## cubic diamond (C), +1.6% biaxial strain in the (001) plane, other dimensions held
revPBE results
electron effective mass m*: 0.40 mₑ
measured: unstrained C (diamond, Fd-3m): electron mass 0.386 m_e (single crystal, conductivity, time-resolved cyclotron resonance)

## BeZrSi (P6₃/mmc)
DFT-PBEsol results
average volume per atom: 14.3 Å^3/atom

## ordered Mg₀.₇₅Zn₀.₂₅O (P4/mmm), -2.4% biaxial strain in the (001) plane
DFT-HSE06 results
calculated electronic band gap: 4.47 eV

## NbRuSb half-Heusler
DFT (LDA) results
remark: without LO-TO splitting
ω_max(Γ): 238 1/cm

## TaWCo₆ (P6̄m2)
PET-OMat-S (machine-learned potential) results
C44: 109.2 GPa
Poisson's ratio (Hill): 0.281
polycrystalline longitudinal elastic wave velocity vl: 5.670 km s⁻¹
polycrystalline shear wave velocity: 3.127 km s⁻¹
elastic-constant Debye temperature TD: 456.4 K

## TiTaC (P3m1)
DFT-PBEsol results
lowest zone-center optical phonon frequency (negative if imaginary): 168.9 1/cm

## TaW₇ (Im3̄m)
MACE-MPA-0 (machine-learned potential) results
remark: without LO-TO splitting
ω_max(Γ): 205 1/cm

## 3C-SiC (F-43m), -1.2% uniaxial strain along [110]
DFT-PBE results
calculated electronic band gap: 1.25 eV
measured: unstrained SiC (beta, F-43m): band gap 2.4 eV

## rock-salt NaF (Fm-3m), +2% uniaxial strain along [111]
r²SCAN+D3(BJ) results
elastic strain energy: 1.027 meV/atom
uniaxial stress (tension positive): 1.429 GPa

## rocksalt SrS, +3.6% uniaxial strain along [111]
PET-OMAD-S (machine-learned potential) results
elastic strain energy: 6.771 meV/atom
uniaxial stress (tension positive): 2.365 GPa

## TaVN (P3m1)
DFT-PBEsol results
bulk modulus K: 266 GPa

## WC-type MoC
DFT-PBE results
density of states N(E) averaged over approximately EF ± 0.2 eV: 0.212 states/eV per atom
average band velocity magnitude at EF: 5.571 10⁵ m/s

## MgHgZnTe₃ (P3m1)
HSE06@PBE results
calculated electronic band gap: 1.25 eV

## B2 MgAg (Pm3̄m)
PBE+D4 results
average volume per atom: 17.9 Å^3/atom
measured: volume 16.85 Å³/atom (diffraction)

## rutile RuO₂, +0.5% uniaxial strain along [110]
PET-OMat-S (machine-learned potential) results
average volume per atom: 10.6 Å^3/atom
measured: unstrained RuO2 (P42/mnm): volume 10.46 Å³/atom (diffraction)

## SnO2 (I-42d)
DFT-PBEsol results
average volume per atom: 22.0 Å^3/atom
measured: SnO2 (P42/mnm): volume 11.92 Å³/atom (diffraction)

## B2 CoAl (Pm-3m)
DFT-PBEsol results
C44: 152.7 GPa
Drude plasma energy ħω_p averaged over directions: 4.019 eV
ρ × λ (directional average): 17.18 10⁻¹⁶ Ω m²
Poisson's ratio (Hill): 0.246
polycrystalline longitudinal elastic wave velocity vl: 7.456 km s⁻¹
polycrystalline shear wave velocity: 4.329 km s⁻¹

## NbW₃ (Pm3̄m), on the lattice of NbIr3
PET-MAD-S 1.6 (machine-learned potential) results
C11: 162.5 GPa
C12: 397.8 GPa
C44: -69.19 GPa

## ordered Nb₀.₅Ta₀.₅Mo (Fm3̄m), on the lattice of NbWMo2
LAK results
density of states N(E) averaged over approximately EF ± 0.2 eV: 0.613 states/eV per atom
average band velocity magnitude at EF: 7.494 10⁵ m/s

## Mo3Al (Pm-3m)
PET-OMat-S (machine-learned potential) results
average volume per atom: 15.5 Å^3/atom

## CuRu3 (P4/mmm)
DFT-PBE results
average volume per atom: 13.4 Å^3/atom

## CrB-type TaB
PET-OMAD-S (machine-learned potential) results
average volume per atom: 11.1 Å^3/atom
measured: volume 11.21 Å³/atom (diffraction)

## SrGaSnH (P3m1), +0.8% biaxial strain in the (0001) plane
MACE-MPA-0 (machine-learned potential) results
remark: without LO-TO splitting
ω_max(Γ): 1137 1/cm

## HgAl₂C₂ (P3̄m1)
DFT-PBEsol results
formation energy per atom: 0.49 eV per atom

## antifluorite Rb2S (Fm-3m), +1.6% biaxial strain in the (001) plane, other dimensions held
DFT-PBEsol results
elastic strain energy: 0.908 meV/atom
mean in-plane normal stress in the tension-positive convention: 0.650 GPa

## rocksalt BaTe (Fm3̄m), +1.5% uniaxial strain along [001]
GW (G₀W₀@PBE) results
calculated smallest valence-to-conduction band gap at the same k-point: 2.872 eV

## D022 TaAl3 (I4/mmm)
DFT-r2SCAN results
average volume per atom: 15.6 Å^3/atom
measured: volume 15.75 Å³/atom (293 K, diffraction)

## matlockite (PbFCl)
DFT-r2SCAN results
average volume per atom: 20.4 Å^3/atom
measured: volume 20.40 Å³/atom (diffraction)

## Al2BP3 (P3m1), -1.6% biaxial strain in the (0001) plane
DFT-PBEsol results
elastic strain energy: 5.637 meV/atom
mean in-plane normal stress in the tension-positive convention: -3.299 GPa

## rorisite (CaFCl) (P4/nmm), at 6 GPa
PET-OMAD-S+D3(BJ) (machine-learned potential) results
average volume per atom: 14.9 Å^3/atom
measured: CaFCl (P4/nmm) at ambient pressure: volume 17.23 Å³/atom (diffraction)

## B2 CaCd (Pm3̄m)
PET-OMAD-S (machine-learned potential) results
polycrystalline longitudinal elastic wave velocity vl: 3.635 km s⁻¹
polycrystalline shear wave velocity: 2.045 km s⁻¹
elastic-constant Debye temperature TD: 226.6 K

## AlCoCu₂ (P4mm)
DFT-PBEsol results
formation energy per atom: -0.15 eV per atom